formula  space group  system  method  result  experiment
C9H3BCl4F2N2  P-1  3 GPa  r²SCAN+D4  atomic volume 11.6 Å3/atom  C9H3BCl4F2N2 (P-1) at ambient pressure: volume = 13.74 Å³/atom (90 K, diffraction)
ordered Ni5Se0.5S3.5  P1  -  DFT (r2SCAN)  calculated density 5.992 g/cc; mean distance to the closest neighbouring atom 2.168 Å; cell length a 4.135 Å; unit-cell parameter b 6.011 Å; c 10.21 Å; mean bond length between the Ni site and its 6 nearest neighbours 2.346 Å  -